LaYMo₂B₂N₂ (P4mm) was studied in r2SCAN, where its volume equals 13.9 Å³ per atom. Ag₃AlGa₂Se₆ (C2) was studied in HSE06, where its computed band gap equals 1.20 eV. TaNb₃Se₂ (P4mm) (biaxially strained by +1.5% in the (001) plane) was studied in r²SCAN+D3(BJ), where its volume equals 19.0 Å³ per atom. Within PBEsol+D3, β-cristobalite SiO2 (I-42d) is found to have a computed smallest direct gap of 5.845 eV. In experiments on SiO2 (P42/mnm), the optical gap is 8.75 eV (single crystal, 290 K, optical absorption threshold).